Simulation summary

At the PBEsol level, Sn3CSi2 (Imm2) (remark: without LO-TO splitting) shows a highest zone-center phonon frequency of 883 cm-1.
At the PET-OMAD-S (machine-learned potential) level, In4AlN2As3 (R3m) (remark: without LO-TO splitting) shows a highest zone-center phonon frequency of 521 cm-1.
At the rVV10 level, Nb4Se5STe2 (P1) (remark: without LO-TO splitting) shows a highest zone-center phonon frequency of 323 cm-1.
According to PBEsol, CaRuO4 (I41/a) (remark: without LO-TO splitting) has a highest zone-center phonon frequency of 819 cm-1.
At the PBEsol level, Ba2Cu2STeSe (Cm) (remark: without LO-TO splitting) shows a highest zone-center phonon frequency of 272 cm-1.
According to PBEsol, RuCo2Ag (P3m1) (at 6 GPa) (remark: without LO-TO splitting) has a highest zone-center phonon frequency of 329 cm-1.
At the PBEsol level, LaFeF6 (Fm-3m) (remark: without LO-TO splitting) shows a highest zone-center phonon frequency of 594 cm-1.
At the r2SCAN level, LaNi4Sn (Cmmm) (remark: without LO-TO splitting) shows a highest zone-center phonon frequency of 275 cm-1.
At the PBEsol level, Rb2ZnGeSe4 (I-42m) (-1% biaxial strain in the (100) plane) (remark: without LO-TO splitting) shows a highest zone-center phonon frequency of 280 cm-1.
According to PBEsol, Ga4P2AsSb (I-42m) (remark: without LO-TO splitting) has a highest zone-center phonon frequency of 333 cm-1.
At the PBEsol level, ordered In0.5Al0.5Sb (R3m) (remark: without LO-TO splitting) shows a highest zone-center phonon frequency of 314 cm-1.
At the r2SCAN level, Ge3TiO8 (Pmmm) (remark: without LO-TO splitting) shows a highest zone-center phonon frequency of 852 cm-1.
At the PBEsol level, InAl4As2Sb3 (Cm) (uniaxial strain ∥ [010]: +2%) (remark: without LO-TO splitting) shows a highest zone-center phonon frequency of 336 cm-1.
At the r2SCAN level, InGa6As4Sb3 (Cm) (remark: without LO-TO splitting) shows a highest zone-center phonon frequency of 255 cm-1.
According to PBEsol, ZnInGe3 (Cm) (remark: without LO-TO splitting) has a highest zone-center phonon frequency of 240 cm-1.
According to r2SCAN, PbMg4SeTe4 (I4/mmm) (remark: without LO-TO splitting) has a highest zone-center phonon frequency of 215 cm-1.
According to MACE-MPA-0 (machine-learned potential), Hf3Mn2In (Cmmm) (remark: without LO-TO splitting) has a highest zone-center phonon frequency of 188 cm-1.
According to HSE12, VRh3 (Pm-3m) (-0.75% uniaxial strain along [111]) (remark: without LO-TO splitting) has a highest zone-center phonon frequency of 259 cm-1.
According to HSE06, RuNiCuGa (F-43m) (remark: without LO-TO splitting) has a highest zone-center phonon frequency of 244 cm-1.
At the r2SCAN level, AlIn3N2PAs (P1) (-3% uniaxial strain along [001], other dimensions held) (remark: without LO-TO splitting) shows a highest zone-center phonon frequency of 689 cm-1.
According to HSE06, Rb2Ga2SiGe (P-6m2) (+1% biaxial strain in the (0001) plane) (remark: without LO-TO splitting) has a highest zone-center phonon frequency of 345 cm-1.
According to r2SCAN, Zr3Te2Se (R32) (remark: without LO-TO splitting) has a highest zone-center phonon frequency of 230 cm-1.
In experiments on Ge0.25Si0.75 (diamond-type random alloy, Fd-3m), the highest zone-centre phonon is 502 cm⁻¹ (film, 300 K, Raman scattering). At the r2SCAN level, ordered Ge0.25Si0.75 (C2/m) (remark: without LO-TO splitting) shows a highest zone-center phonon frequency of 507 cm-1.
Experimentally, unstrained BeO (bromellite, P63mc) has a highest zone-centre phonon of 1097 cm⁻¹ (Raman). At the r²SCAN+D3(BJ) level, BeO (P42/mnm) (+1.5% biaxial strain in the (110) plane) (remark: without LO-TO splitting) shows a highest zone-center phonon frequency of 982 cm-1.
According to PBEsol, CaCoMnGe2 (I-4m2) (biaxial ε∥ = +1.5%, (001) plane) (remark: without LO-TO splitting) has a highest zone-center phonon frequency of 299 cm-1.
At the Stillinger-Weber (force field) level, Cd5HgS5Se (P3m1) (remark: without LO-TO splitting) shows a highest zone-center phonon frequency of 379 cm-1.
At the PBEsol level, LaCdSi2 (P-3m1) (remark: without LO-TO splitting) shows a highest zone-center phonon frequency of 294 cm-1.
At the LDA level, Pb2CdSnTe4 (R3m) (remark: without LO-TO splitting) shows a highest zone-center phonon frequency of 131 cm-1.
According to PBEsol, Zr2Nb2CB3 (Cmmm) (remark: without LO-TO splitting) has a highest zone-center phonon frequency of 667 cm-1.
At the rVV10 level, GeAsSe (Pnna) (remark: without LO-TO splitting) shows a highest zone-center phonon frequency of 295 cm-1.
At the PBEsol level, NbAl4 (R-3m) (remark: without LO-TO splitting) shows a highest zone-center phonon frequency of 356 cm-1.
According to HSE06, ZrVRu2 (P4/mmm) (remark: without LO-TO splitting) has a highest zone-center phonon frequency of 326 cm-1.